We ran GGA-PBE on a SrZn2As2(11-20) slab (No. 164) (4.3 Å film) and found that its valence band maximum below the vacuum level is 4.2 eV.

We ran GGA-PBEsol on a HgSnN2(11-20) slab (No. 156) (5.3 Å film) and found that its valence band maximum below the vacuum level is 5.2 eV.

When the (100) surface plane of tin dioxide (SnO2) (No. 137) (7.2 Å film) is calculated with HSE, the valence band maximum below the vacuum level is 7.7 eV. When SnO2 (rutile, P42/mnm) is measured, the ionisation energy is 8.5 eV.

We ran HSE06@PBE on a cubic zinc sulfide(110) slab (7.7 Å film) and found that its valence band maximum below the vacuum level is 6.9 eV. In experiments on the (110) surface of ZnS (F-43m), the ionisation energy is 7.5 eV ((110) face, photoemission).